crystal & symmetry & theory & calculated E$_g$ [eV] & expt. \\
\hline
lead tungstate (PbWO$_4$) & I4$_1$/amd, no. 141 & vdW-DF2 & 3.71 & PbWO4 (I41/a): optical gap 4.3 eV (exciton peak from polarized reflectivity) \\